Simulation summary

Task: estimate the PBE result for HfTiSi4 (Amm2, orthorhombic) (-1.2% biaxial strain parallel to (010)).
Answer: cell volume per atom 15.1 A^3/atom

Q: What does PBEsol give for In2ScAlN4 (R3m, rhombohedral) (+1% biaxial strain parallel to (0001))?
A: The cell volume per atom is 11.3 A^3/atom.

Q: What does PBE give for HfTiBN (R3m) (+0.5% biaxial strain in the (0001) plane)?
A: The ε⊥ (normal to the (0001) plane) is -0.328 %.

Q: What does PBE+D3(BJ) give for SnO (Pmn21)?
A: The cell volume per atom is 18.5 A^3/atom.
As measured, SnO (P4/nmm) has a volume of 17.46 Å³/atom (diffraction).

Q: What does r2SCAN give for tetragonal dimanganese antimonide (remark: not the ground state)?
A: The net magnetization is 2.53 μB/atom.
As measured, it has a saturation moment per atom of 0.627 μB (0 K, absolute saturation).

Task: estimate the PBE result for Ba2SI2 (Ibam, orthorhombic) (uniaxially strained by +3% along [010]).
Answer: cell volume per atom 46.3 A^3/atom

Task: estimate the PBE result for HfWO5 (Pmn21).
Answer: cell volume per atom 14.6 A^3/atom

Task: estimate the LDA result for In3GaSe4 (I-42m, tetragonal) (+0.5% biaxial strain parallel to (001)).
Answer: cell length a 7.843 Å, c 6.425 Å, mass per unit volume 6.134 g/cm³, average nearest-neighbor distance ⟨dNN⟩ 2.642 Å, shortest bond length from In to its first coordination sphere 2.588 Å and maximum distance from In to its first-shell neighbors 3.379 Å

Q: What does PET-MAD-S 1.6 (machine-learned potential) give for Sr2CaMoO6 (Fm-3m, cubic)?
A: The cell volume per atom is 14.0 A^3/atom.
Experimentally, Sr2CaMoO6 (P21/c) has a volume of 13.79 Å³/atom (diffraction).

Task: estimate the PBEsol+U result for Ag6SiMoO8 (R3, rhombohedral) (remark: doubtful: it relaxed to a cell whose proportions differ from the given one's by over 8%).
Answer: cell volume per atom 14.4 A^3/atom

Q: What does PBEsol give for WMoN2 (Pmc21, orthorhombic) (-3% biaxial strain parallel to (100))?
A: The average DOS within approximately ±0.2 eV of the Fermi level is 0.354 states/eV per atom, the E_strain is 45.67 meV per atom and the average in-plane stress (σxx + σyy)/2 (tensile > 0) is -25.45 GPa.

Q: What does MACE-MPA-0+D3(BJ) (machine-learned potential) give for Hf2SiGeO8 (I-4, tetragonal)?
A: The frequency of the lowest Γ-point optical mode (negative values denote imaginary frequencies) is 134.7 cm⁻¹.

Q: What does PBEsol give for GaScIn2N4 (Cm, monoclinic)?
A: The computed minimum direct band gap is 1.486 eV.

Task: estimate the r2SCAN result for BaAl2HfO6 (P4/mmm, tetragonal).
Answer: cell length a 3.741 Å, c 7.449 Å, mass per unit volume 7.420 g/cm³, average nearest-neighbor distance ⟨dNN⟩ 1.993 Å, shortest bond length from Ba to its first coordination sphere 2.645 Å and maximum distance from Ba to its first-shell neighbors 2.852 Å

Q: What does SevenNet-l3i5 (machine-learned potential) give for MoSn2 (P6222) (remark: doubtful: it relaxed to a cell whose proportions differ from the given one's by over 8%)?
A: The cell volume per atom is 20.1 A^3/atom.

Q: What does WC give for vacancy-ordered double perovskite Cs2SnCl6 (Fm-3m)?
A: The CBM effective mass is 0.61 m0.

Task: estimate the PBE result for Al2O3 (R3m) (remark: without LO-TO splitting).
Answer: ω_max(Γ) 824 cm⁻¹
As measured, Al2O3 (corundum, R-3c) has a highest zone-centre phonon of 751 cm⁻¹ (ceramic, Raman backscattering).

Task: estimate the PBE result for ZnMn2Se4 (Fd-3m) (+1% uniaxial strain along [001]).
Answer: average DOS within approximately ±0.4 eV of the Fermi level 0.521 states/eV per atom, electron spin polarization in an energy window around EF 28.77 % and max. atomic spin moment ms 3.623 Bohr magnetons

Task: estimate the PBE result for TaSi (Fm-3m).
Answer: mass per unit volume 10.13 g/cm³, average nearest-neighbor distance ⟨dNN⟩ 2.578 Å, cell length a 5.156 Å and mean distance between the silicon site and the 6 closest atoms 2.578 Å

Task: estimate the WC result for Zr2HfO6 (P-3m1, trigonal).
Answer: computed band-gap energy 3.35 eV

Task: estimate the GFN1-xTB (tight binding) result for WMoSe4 (Pmmn, orthorhombic) (uniaxially strained by -3% along [001]).
Answer: E_strain 8.587 meV per atom and tension-positive uniaxial stress -4.919 GPa

Q: What does PBE give for CdZnTeSe (I212121)?
A: The mass per unit volume is 5.438 g/cm³, the average nearest-neighbor distance ⟨dNN⟩ is 2.599 Å, the cell length a is 6.141 Å, the cell parameter along the b axis is 6.152 Å, the c is 12.43 Å and the mean distance between the tellurium site and the 4 closest atoms is 2.752 Å.

Q: What does PET-OMAD-S (machine-learned potential) give for beta-divanadium nitride (P-31m, trigonal) (uniaxially strained by +1% along [11-20])?
A: The E_strain is 0.927 meV per atom and the tension-positive uniaxial stress is 3.028 GPa.

Q: What does PBEsol give for ScInGaN3 (C2/m, monoclinic) (remark: doubtful: it includes the strain energy of another functional's geometry)?
A: The E_form is -0.67 eV per atom.